NdAg2Si2 (I4/mmm): theory against experiment

### Volume
| source | value | notes |
|---|---|---|
| experiment | 18.97 Å³/atom | diffraction |
| DFT (r2SCAN) | 19.11 Å³/atom | calculated |